the Sc-V-Ir compound ScV$_{3}$Ir$_{12}$ in #229 was studied in SOGGA, where its calculated E$_{gap}$ equals 0.00 eV.

Within PBEsol, the (101) surface of ZrPd5In4 in P4/mmm (6.5 Å film) is found to have a calculated E$_{gap}$ of 0.00 eV.

The (100) facet of rubidium lithium tungsten oxide (RbLiWO$_{4}$) in #82 (11.5 Å thick film) was studied in r2SCAN+D3(BJ), where its calculated E$_{gap}$ equals 5.24 eV.

Within HSE06, the Co-Pt-Ni compound Co$_{2}$Pt$_{3}$Ni in #1 is found to have a calculated E$_{gap}$ of 0.00 eV.

Within LDA, ScY$_{3}$C$_{2}$Se$_{2}$ in #156 is found to have a calculated E$_{gap}$ of 0.00 eV.

Sr$_{2}$ZnNBi(010) surface in #11 (8.4 Å thick film) was studied in PBEsol, where its calculated E$_{gap}$ equals 0.64 eV.

molybdenum cobalt nickel silicide (Mo$_{2}$CoNi$_{2}$Si$_{4}$) in #44 was studied in HSE06, where its calculated E$_{gap}$ equals 0.00 eV.

The (11$\bar{2}$0) facet of lanthanum zinc chromium oxide (La$_{2}$ZnCrO$_{6}$) in #148 (5.5 Å thick film) was studied in HSE06, where its calculated E$_{gap}$ equals 3.11 eV.

Within HSE06, scandium ruthenium nickel silicide (ScRuNiSi$_{2}$) in #119 is found to have a calculated E$_{gap}$ of 0.00 eV.

Within HSE12, the (110) facet of Pd-Ni-Au compound Pd$_{2}$NiAu in #123 (3.9 Å thick film) is found to have a calculated E$_{gap}$ of 0.00 eV.

As measured, bulk RbIO3 (R3m) has a band gap of 4.0 eV (powder). Within MS1, RbIO$_{3}$(110) surface in #31 (10.9 Å thick film) is found to have a calculated E$_{gap}$ of 3.69 eV.

Within HSE06, ordered InP$_{0.5}$As$_{0.5}$ in #187 is found to have a calculated E$_{gap}$ of 0.00 eV.

The (11-20) surface of V2ZnN in R-3m (8.6 Å film) was studied in HSE06, where its calculated E$_{gap}$ equals 0.00 eV.

The (100) surface of WTiSiGe3 in C2 (6.3 Å film) was studied in r2SCAN+SOC, where its calculated E$_{gap}$ equals 0.00 eV.

Within r²SCAN, the V-Co compound V$_{7}$Co in #139 is found to have a calculated E$_{gap}$ of 0.00 eV.

A (11$\bar{2}$0) slab of rubidium magnesium chromium bromide (RbMgCrBr$_{6}$) (thickness of about 10 Å, with substitution of the outermost Br by Cl) was studied in WC, where its calculated E$_{gap}$ equals 0.78 eV.

Within PBEsol, the (110) facet of Rh-Pt compound RhPt$_{5}$ in #123 (5.8 Å thick film) is found to have a calculated E$_{gap}$ of 0.00 eV.

SnSc$_{4}$C$_{2}$Se(11$\bar{2}$0) surface in #187 (3.4 Å thick film) was studied in HSE06 (remark: doubtful), where its calculated E$_{gap}$ equals 0.72 eV.

PbSnGeBr$_{6}$ in #149 was studied in rev-vdW-DF2, where its calculated E$_{gap}$ equals 1.84 eV.

Within r²SCAN, the Ba-In-Ir-Sn compound BaIn$_{2}$Ir$_{4}$Sn$_{4}$ in #121 is found to have a calculated E$_{gap}$ of 0.24 eV.

Within HISS+SOC, a 2D slab of Te$_{2}$O$_{3}$F$_{2}$ in #2 (1-layer-thick film) is found to have a calculated E$_{gap}$ of 5.47 eV.

tin cadmium mercury sulfide (Sn$_{2}$CdHgS$_{4}$) in #10 was studied in HSE06, where its calculated E$_{gap}$ equals 0.00 eV.

Within LAK, half-Heusler PdZrGe in #216 is found to have a calculated E$_{gap}$ of 0.86 eV.

The (101) facet of Ni-Cu-Al compound NiCu$_{2}$Al$_{3}$ in #123 (11.2 Å thick film) was studied in HSE06, where its calculated E$_{gap}$ equals 0.00 eV.

Within r²SCAN, the (110) facet of Sc-Ag-Zn compound ScAgZn$_{2}$ in #216 (9.0 Å thick film) is found to have a calculated E$_{gap}$ of 0.00 eV.

The (100) facet of tetragonal MgTl₂SiTe₄ in I4̄2m (t_film = 4.2 Å) was studied in PBEsol, where its calculated E$_{gap}$ equals 1.06 eV.

the Ti-Ru-Pt-Bi compound Ti$_{2}$RuPtBi$_{2}$ in #122 was studied in HSE12, where its calculated E$_{gap}$ equals 1.45 eV.

Measurements on bulk Al2Se3 (wurtzite, P63mc) find a band gap of 3.1 eV (298 K). Within LDA, a 2D slab of aluminum selenide (Al$_{2}$Se$_{3}$) in #156 (2-layer-thick film) (remark: doubtful: the gap is so narrow that the bands may be crossed or inverted) is found to have a calculated E$_{gap}$ of 0.05 eV.

Within r²SCAN, the (100) facet of lanthanum nickel ruthenium germanide (LaNiRuGe$_{2}$) in #119 (12.2 Å thick film) is found to have a calculated E$_{gap}$ of 0.00 eV.

A 2D slab of ordered ZrS$_{1.5}$Se$_{0.5}$ in #12 (2-layer-thick film) was studied in HSE06+D3, where its calculated E$_{gap}$ equals 1.54 eV.

The (11$\bar{2}$0) facet of Ni-Ag-Sn compound Ni$_{3}$Ag$_{3}$Sn$_{2}$ in #166 (6.5 Å thick film) was studied in r2SCAN+rVV10, where its calculated E$_{gap}$ equals 0.00 eV.

A (100) slab of Fr$_{4}$OCl$_{2}$ (around 14 Å in thickness, indices relative to the ordered structure's axes, outermost Fr exchanged for Cs) was studied in HSE06, where its calculated E$_{gap}$ equals 1.41 eV.